Crystal; Space group; System; Theory; Remark; Result; expt.
Cd4AsSe2I; I-4, no. 82; -; GGA-PBEsol; -; E_form -0.43 eV/atom; -
Lu2NiGa; P4/mmm, no. 123; -; r²SCAN; -; "unit cell dimension a 3.347 Å; unit-cell parameter c 6.910 Å; crystal density 10.26 g cm⁻³; mean nearest-neighbour distance 2.893 Å; Lu–neighbour distance averaged over the 14 closest atoms 3.125 Å"; -
MgZn2S2Se; Imm2, no. 44; (1 0 0)-oriented surface, 3.9 Å film; GGA-PBEsol; -; IP 6.12 eV; -
GaS; Pnnm; (010) surface, 9.3 Å film; HSE; doubtful: it includes the strain energy of another functional's geometry; surface energy per unit area 1.18 J m-2; -
LaAu2AgAl2; P-3m1; (11-20) surface, 11.0 Å film; GGA-PBEsol; -; D(E) averaged from about 0.2 eV below to about 0.2 eV above E_F 0.501 states/eV per atom; -
AuCu2Sn4; -; (0001) thin film, about 9 Å thick (on the ordered crystal's own axes); LDA+SOC; -; D(E) averaged from about 0.2 eV below to about 0.2 eV above E_F 0.516 states/eV per atom; -
ScCuSnS3; P21/m, no. 11; Cd at the Cu position (Cd_Cu), 1 in 6; LDA; doubtful: it includes the strain energy of another functional's geometry; ΔE_sub 1.31 eV; -
Ga2AlP2Sb; Cm, no. 8; (0 1 0)-oriented surface, 6.0 Å film; HSE; -; computed electronic band gap 0.89 eV; -
Mn2ZnC; R-3m, no. 166; (11-20)-oriented surface, 4.2 Å film; HSE; -; net magnetic moment μ 1.62 μB/atom; -
BaSrVO4; Cmcm, no. 63; -; r²SCAN; -; Ba–neighbour distance averaged over the 9 closest atoms 2.735 Å; -
Li2CdSiSe4; I-42m; -; r²SCAN; -; "polycrystalline shear modulus in the Voigt-Reuss-Hill approximation 16.88 GPa; Hill-averaged Young's modulus 44.21 GPa; elastic tensor component C11 59.06 GPa; elastic tensor component C12 37.83 GPa; elastic tensor component C13 28.86 GPa; elastic tensor component C33 45.99 GPa"; -
GeO2; I4/m, no. 87; vanadium at the Ge position, 12.5% V; r²SCAN; -; "unit cell dimension a 9.768 Å; unit-cell parameter c 2.881 Å; mean distance between the dopant and its 6 nearest neighbours 1.926 Å; relative change in volume per atom 0.899 %"; -
La2RhSi3; P6/mmm, no. 191; neutral antisite Si on the Rh sublattice (Si_Rh), 24-atom cell; r²SCAN; -; D(E) averaged from about 0.4 eV below to about 0.4 eV above E_F 0.415 states/eV per atom; -
CdZn2STeSe; Cm; -; r²SCAN; -; E_form -0.73 eV/atom; -
Cd5Zn2Se7; R3m, no. 160; Bi at the Se position (Bi_Se) (site 3 of 7), 1 in 21; GGA-PBEsol; doubtful: the moment doesn't fit the electron count, so bands are partly filled on this k-mesh; computed gap between the highest occupied and lowest unoccupied levels 0.000 eV; -
In6Ga6PN9As2; P3m1, no. 156; middle pair; r2SCAN+rVV10; -; pair interaction energy (negative = attractive) -0.372 eV; -
Y2ScCu3; P4/mmm, no. 123; (1 0 1)-oriented surface, 15.9 Å film; SOGGA; doubtful: it includes the strain energy of another functional's geometry; surface energy per unit area 1.65 J m-2; -
Fe2CoPtNi2; P4mm; -; HISS; -; computed electronic band gap 0.00 eV; -
tetragonal LaVO4; I41/amd, no. 141; Fe at the vanadium position (Fe_V), 1 in 6; GGA-PBEsol; doubtful; computed widest gap in the density of states around E_F 0.722 eV; undoped LaVO4 (monoclinic monazite, P21/c): band gap = 3.4 eV (powder, 300 K, diffuse reflectance)
CaWO4; I41/a, no. 88; (1 0 1)-oriented surface, 9.5 Å film; r²SCAN; -; E_vac − E_CBM 1.55 eV; -
RuRhPtAl3; Amm2, no. 38; (0 1 0)-oriented surface, 8.3 Å film; LDA; doubtful: it includes the strain energy of another functional's geometry; surface energy per unit area 2.44 J m-2; -
AuCu; I41/amd, no. 141; (1 0 1)-oriented surface, 10.3 Å film; r²SCAN; -; D(E) averaged from about 0.2 eV below to about 0.2 eV above E_F 0.293 states/eV per atom; -
scheelite LaNbO4; -; Hf at the Nb position (Hf_Nb), 1 in 8; r²SCAN; -; "unit cell dimension a 5.418 Å; unit-cell parameter c 11.58 Å; mean distance between the dopant and its 4 nearest neighbours 1.977 Å; relative change in volume per atom 0.087 %"; -
ordered Ag3PTe3.5S0.5; Pm, no. 6; -; r²SCAN; -; mixing enthalpy with respect to Pmn21 Ag3PS4 and Pmn21 Ag3PTe4 9.185 meV atom⁻¹; -
FeCo5Pd; R3m, no. 160; (11-20)-oriented surface, 6.3 Å film; r²SCAN; doubtful: it includes the strain energy of another functional's geometry; surface energy per unit area 2.12 J m-2; -
LiLuS2; I41/amd; -; GGA-PBEsol; -; "elastic tensor component C13 24.82 GPa; elastic tensor component C33 83.48 GPa; elastic tensor component C44 36.49 GPa; Voigt-Reuss-Hill Poisson ratio ν_VRH 0.215; longitudinal sound velocity v_l (polycrystalline) 4.716 km s⁻¹; transverse elastic wave velocity in the polycrystal 2.841 km s⁻¹"; -
Ca2AgAl7; P-4m2, no. 115; Cd at the Ag position (Cd_Ag), 1 in 4; r²SCAN; -; "unit cell dimension a 4.278 Å; unit-cell parameter c 11.42 Å; mean distance between the dopant and its 4 nearest neighbours 2.714 Å; relative change in volume per atom 0.737 %"; -
Na2BeGeSe4; I-4, no. 82; neutral antisite Se on the Na sublattice (Se_Na) (site 2 of 2), 32-atom cell; HSE; -; computed gap between the highest occupied and lowest unoccupied levels 0.000 eV; -
Ba4SnF10; I4/m; -; GGA-PBEsol; -; frequency of the lowest Γ-point optical mode (negative values denote imaginary frequencies) -52.29 cm-1; -
Sn2GeS2Se4; C2/m, no. 12; nanosheet, 1 layer; LDA; doubtful: it includes the strain energy of another functional's geometry; E_form -0.26 eV/atom; -
TlCuSe; P4/nmm, no. 129; nanosheet, 1 layer; HSE12s; -; E_vac − E_CBM 2.20 eV; -
Co3CuAl2; P3m1, no. 156; -; r²SCAN; -; computed electronic band gap 0.00 eV; -